crystal & symmetry & case & method & remark & result & experiment \\
\hline
In2GaAlSe6 & R3 & +3% uniaxial strain along [0001] & DFT (PBE) & - & unit-cell parameter a 6.704 Å; c lattice constant 18.90 Å; crystal density 5.418 g/cm3; ⟨dNN⟩ 2.620 Å; minimum distance from In to its nearest neighbors 2.712 Å; distance from indium to the furthest atom in its first coordination sphere 2.956 Å & - \\
ZnCd3Se4 & I-42m & -0.8% uniaxial strain along [110] & PBE+D3(BJ) & - & unit-cell parameter a 6.384 Å; c lattice constant 9.198 Å; crystal density 6.365 g/cm3; ⟨dNN⟩ 2.619 Å; minimum distance from Zn to its nearest neighbors 2.556 Å; distance from zinc to the furthest atom in its first coordination sphere 2.564 Å & - \\
KLiTa2O6 & C2 & +1% biaxial strain in the (010) plane & DFT (PBEsol) & - & unit-cell parameter a 5.322 Å; lattice constant b 9.475 Å; c lattice constant 5.537 Å; crystal density 5.996 g/cm3; ⟨dNN⟩ 2.047 Å; minimum distance from K to its nearest neighbors 2.626 Å & - \\
Cs2ScAgCl6 & P4/mmm & - & DFT (PBEsol) & - & unit-cell parameter a 7.441 Å; c lattice constant 5.045 Å; crystal density 3.753 g/cm3; ⟨dNN⟩ 2.709 Å & - \\
FeNi2TeO6 & R3 & -1% biaxial strain in the (0001) plane & DFT (PBE) & not the ground state & unit-cell parameter a 5.177 Å; c lattice constant 14.06 Å; crystal density 6.057 g/cm3; ⟨dNN⟩ 2.002 Å; minimum distance from Fe to its nearest neighbors 1.973 Å; distance from iron to the furthest atom in its first coordination sphere 2.216 Å & - \\
Ti2CdPb & Pmmm & -1.5% (001) biaxial strain & DFT (PBE) & - & unit-cell parameter a 3.038 Å; lattice constant b 4.173 Å; c lattice constant 6.159 Å; crystal density 8.834 g/cm3; ⟨dNN⟩ 2.985 Å; minimum distance from Pb to its nearest neighbors 3.035 Å & - \\
NiAs-type MoN & P63/mmc & +1.5% biaxial strain in the (0001) plane & DFT (PBEsol) & - & unit-cell parameter a 2.868 Å; c lattice constant 5.595 Å; crystal density 9.162 g/cm3; ⟨dNN⟩ 2.168 Å; minimum distance from N to its nearest neighbors 2.168 Å; distance from nitrogen to the furthest atom in its first coordination sphere 2.168 Å & unstrained MoN (hexagonal): density 9.2 g/cm³ (298 K) \\
Ti3TaSi4 & Pmmm & under uniaxial strain of -1.2% in the [001] direction & DFT (PBEsol) & - & unit-cell parameter a 3.576 Å; lattice constant b 4.334 Å; c lattice constant 7.464 Å; crystal density 6.270 g/cm3; ⟨dNN⟩ 2.576 Å; minimum distance from Ta to its nearest neighbors 2.612 Å & - \\
La3Tl & Pm-3m & - & DFT (r2SCAN) & - & unit-cell parameter a 5.069 Å; crystal density 7.920 g/cm3; ⟨dNN⟩ 3.584 Å; minimum distance from Tl to its nearest neighbors 3.584 Å; distance from thallium to the furthest atom in its first coordination sphere 3.584 Å & a = 5.06 Å (diffraction) \\
ordered Zr0.5Ti0.5O2 & P-4m2 & pressurized to 6 GPa & DFT (PBEsol) & - & unit-cell parameter a 3.457 Å; c lattice constant 5.064 Å; crystal density 5.572 g/cm3; ⟨dNN⟩ 1.982 Å; minimum distance from Zr to its nearest neighbors 2.011 Å; distance from zirconium to the furthest atom in its first coordination sphere 2.011 Å & Zr0.5Ti0.5O2 (orthorhombic, Pbcn) at ambient pressure: density 5.15 g/cm³ (theoretical density from unit cell) \\
NbNi3 & Pmmn & +0.75% biaxial strain in the (001) plane & DFT (PBEsol) & - & unit-cell parameter a 4.225 Å; lattice constant b 5.081 Å; c lattice constant 4.463 Å; crystal density 9.323 g/cm3; ⟨dNN⟩ 2.497 Å; minimum distance from Ni to its nearest neighbors 2.484 Å & NbNi3 (Pmmn): a = 4.26, b = 5.116, c = 4.565 Å (diffraction, on the paper's own axes) \\
YTaO4 & P-4m2 & - & DFT (PBEsol) & - & unit-cell parameter a 3.555 Å; c lattice constant 5.320 Å; crystal density 8.247 g/cm3; ⟨dNN⟩ 2.097 Å & YTaO4 (phase not stated): density 7.5 g/cm³ (Nb-activated phosphor) \\
A15 V3Au & - & - & DFT (PBEsol) & - & unit-cell parameter a 4.825 Å; crystal density 10.34 g/cm3; ⟨dNN⟩ 2.484 Å & a = 4.883 Å (A15) \\
β-GaSe & P63/mmc & -0.75% biaxial strain in the (0001) plane & PBE+D3(BJ) & - & unit-cell parameter a 3.748 Å; c lattice constant 16.03 Å; crystal density 5.065 g/cm3; ⟨dNN⟩ 2.462 Å; minimum distance from Ga to its nearest neighbors 2.450 Å; distance from gallium to the furthest atom in its first coordination sphere 2.474 Å & unstrained GaSe (hexagonal, P63/mmc): density 5.03 g/cm³; unstrained GaSe (β (GaS type), P63/mmc): a = 3.742 Å (β assignment uncertain) \\
RuSi2 & Fm-3m & - & DFT (PBE) & - & unit-cell parameter a 5.679 Å; crystal density 5.701 g/cm3; ⟨dNN⟩ 2.459 Å & - \\
cubic K3Sb & Fm-3m & at 3 GPa & DFT (LDA) & - & unit-cell parameter a 7.838 Å; crystal density 3.297 g/cm3; ⟨dNN⟩ 3.394 Å; minimum distance from Sb to its nearest neighbors 3.394 Å; distance from antimony to the furthest atom in its first coordination sphere 3.394 Å; volumetric strain -12.34 % & K3Sb (Fm-3m) at ambient pressure: a = 8.493 Å (diffraction); K3Sb (cubic, Fm-3m) at ambient pressure: density 2.59 g/cm³ (X-ray density) \\
Ag2Cd & Immm & - & DFT (PBE) & - & unit-cell parameter a 3.048 Å; lattice constant b 4.142 Å; c lattice constant 8.971 Å; crystal density 9.624 g/cm3; ⟨dNN⟩ 2.968 Å; minimum distance from Cd to its nearest neighbors 2.979 Å & - \\
MgScYO4 & Aem2 & at 3 GPa & DFT (PBE) & - & unit-cell parameter a 5.440 Å; lattice constant b 5.417 Å; c lattice constant 11.31 Å; crystal density 4.428 g/cm3; ⟨dNN⟩ 2.003 Å; minimum distance from O to its nearest neighbors 1.960 Å & - \\
ordered Sn0.25Si0.25Ge0.5 & P3m1 & under uniaxial strain of +1.2% in the [1-100] direction & DFT (PBE) & - & unit-cell parameter a 4.206 Å; c lattice constant 13.70 Å; crystal density 4.658 g/cm3; ⟨dNN⟩ 2.506 Å; minimum distance from Ge to its nearest neighbors 2.438 Å; distance from germanium to the furthest atom in its first coordination sphere 2.685 Å & - \\
ordered Ga0.75Al0.25As & Amm2 & - & DFT (PBE) & - & unit-cell parameter a 4.077 Å; lattice constant b 8.147 Å; c lattice constant 11.50 Å; crystal density 4.658 g/cm3; ⟨dNN⟩ 2.490 Å; minimum distance from Ga to its nearest neighbors 2.496 Å & - \\
NbWMo2S8 & Imm2 & +1% biaxial strain in the (010) plane & r2SCAN+D3(BJ) & - & unit-cell parameter a 3.244 Å; lattice constant b 24.36 Å; c lattice constant 5.626 Å; crystal density 5.416 g/cm3; ⟨dNN⟩ 2.416 Å; minimum distance from S to its nearest neighbors 2.404 Å & - \\
Nb3Mo3C4 & P4mm & pressurized to 2.5 GPa & DFT (r2SCAN) & - & unit-cell parameter a 3.124 Å; c lattice constant 12.49 Å; crystal density 8.370 g/cm3; ⟨dNN⟩ 2.100 Å & - \\
ZnSnF6 & Pm & -4.5% (100) biaxial strain & DFT (PBE) & - & unit-cell parameter a 4.309 Å; lattice constant b 5.431 Å; c lattice constant 4.823 Å; crystal density 4.815 g/cm3; ⟨dNN⟩ 1.938 Å; minimum distance from Zn to its nearest neighbors 1.840 Å & - \\
WMoO6 & Pmm2 & +1.2% biaxial strain in the (001) plane & DFT (PBE) & - & unit-cell parameter a 3.836 Å; lattice constant b 7.625 Å; c lattice constant 3.992 Å; crystal density 5.344 g/cm3; ⟨dNN⟩ 1.837 Å; minimum distance from W to its nearest neighbors 1.773 Å & - \\
Ru6Rh7Co & P3m1 & +2% (0001) biaxial strain & DFT (PBE) & - & unit-cell parameter a 2.769 Å; c lattice constant 29.74 Å; crystal density 11.65 g/cm3; ⟨dNN⟩ 2.642 Å; minimum distance from Ru to its nearest neighbors 2.560 Å; distance from ruthenium to the furthest atom in its first coordination sphere 2.769 Å & - \\
CoTiO2Br2 & - & isolated sheet, uniaxial strain εyy = -2%, y in-plane and ⊥ shortest lattice vector & DFT (PBEsol) & - & unit-cell parameter a 3.423 Å; lattice constant b 3.691 Å; ⟨dNN⟩ 2.120 Å; thickness d from the bottommost to the topmost atom 5.448 Å; minimum distance from Br to its nearest neighbors 2.373 Å; distance from bromine to the furthest atom in its first coordination sphere 2.601 Å & - \\
Sb2Te3 & C2/m & - & r2SCAN+D3(BJ) & - & unit-cell parameter a 15.41 Å; lattice constant b 4.243 Å; c lattice constant 10.17 Å; crystal density 6.281 g/cm3; ⟨dNN⟩ 2.852 Å; β angle of the conventional unit cell 95.50 ° & Sb2Te3 (R-3m): density 6.52 g/cm³ \\
ZrMoN2 & P-3m1 & pressurized to 2.5 GPa & DFT (PBEsol) & - & unit-cell parameter a 2.925 Å; c lattice constant 5.795 Å; crystal density 8.323 g/cm3; ⟨dNN⟩ 2.199 Å; minimum distance from N to its nearest neighbors 2.172 Å; distance from nitrogen to the furthest atom in its first coordination sphere 2.279 Å & - \\
ordered In0.4Ga0.6N & R3m & -3.6% (0001) biaxial strain & DFT (PBEsol) & - & unit-cell parameter a 3.194 Å; c lattice constant 41.76 Å; crystal density 6.872 g/cm3; ⟨dNN⟩ 1.972 Å; minimum distance from Ga to its nearest neighbors 1.904 Å; distance from gallium to the furthest atom in its first coordination sphere 1.960 Å & - \\
WMo3Se4Te4 & Imm2 & +1.5% (010) biaxial strain & rVV10 & - & unit-cell parameter a 3.526 Å; lattice constant b 27.44 Å; c lattice constant 6.089 Å; crystal density 7.316 g/cm3; ⟨dNN⟩ 2.645 Å; minimum distance from W to its nearest neighbors 2.597 Å & - \\
FeB4 & Pnnm & +3% (010) biaxial strain & DFT (PBEsol) & - & unit-cell parameter a 4.603 Å; lattice constant b 5.211 Å; c lattice constant 3.082 Å; crystal density 4.452 g/cm3; ⟨dNN⟩ 1.762 Å; minimum distance from B to its nearest neighbors 1.700 Å & FeB4 (Pnnm): a = 4.579, b = 5.298, c = 2.999 Å (diffraction, on the paper's own axes) \\
ecandrewsite (ZnTiO3) & - & under uniaxial strain of +0.8% in the [11-20] direction & DFT (PBE) & - & unit-cell parameter a 5.118 Å; c lattice constant 14.03 Å; crystal density 5.018 g/cm3; ⟨dNN⟩ 1.917 Å; minimum distance from Zn to its nearest neighbors 2.039 Å; distance from zinc to the furthest atom in its first coordination sphere 2.287 Å & unstrained ZnTiO3 (R-3): density 5.16 g/cm³; unstrained ZnTiO3 (ilmenite, R-3): a = 5.079, c = 13.927 Å \\